First-principles data

* VTiSiC3 (P3m1), at p = 6 GPa: BEEF-vdW average volume per atom 11.4 Å^3/atom
* YMoN3 (Ama2), -1.5% biaxial strain in the (010) plane: DFT (r2SCAN) average volume per atom 14.4 Å^3/atom
* tantalum silicide TaSi (Immm): optB88-vdW average volume per atom 16.6 Å^3/atom
* intermetallic Ti2Cr (Cmcm), at p = 4 GPa: PET-OMAD-S (machine-learned potential) average volume per atom 14.1 Å^3/atom
* MgZn3Se4 (P-43m): HISS+SOC average volume per atom 23.5 Å^3/atom
* PbMnBr2I2 (C2/m): HSE06+D3(BJ) average volume per atom 33.0 Å^3/atom
* Ti3Nb3C4N2 (P4mm): SG4 average volume per atom 10.3 Å^3/atom
* lithium yttrium antimonide Li3YSb2 (P-3m1): DFT (r2SCAN) average volume per atom 21.3 Å^3/atom
* BeZnTe2 (P-4m2): DFT (r2SCAN) average volume per atom 25.5 Å^3/atom
* CsSbI6 (R-3m): PBEsol+D3(BJ) average volume per atom 39.6 Å^3/atom
* intermetallic Ti2RhAl8 (P4/mmm): DFT (PBEsol) average volume per atom 15.7 Å^3/atom
* zinc germanium dinitride (R-3m): hybrid DFT (HSE06) average volume per atom 9.5 Å^3/atom; vs experimental value: ZnGeN2 (Pna21): volume 11.40 Å³/atom (diffraction)
* intermetallic Mo3CuAl2 (Amm2): DFT (PBEsol) average volume per atom 14.4 Å^3/atom
* kesterite Ag2ZnSiS4: DFT (r2SCAN) average volume per atom 20.8 Å^3/atom
* Al5AsSb4 (R3m): PET-OMAD-S (machine-learned potential) average volume per atom 27.8 Å^3/atom
* Hg2SeTe (Pmm2): PET-OMAD-S (machine-learned potential) average volume per atom 31.7 Å^3/atom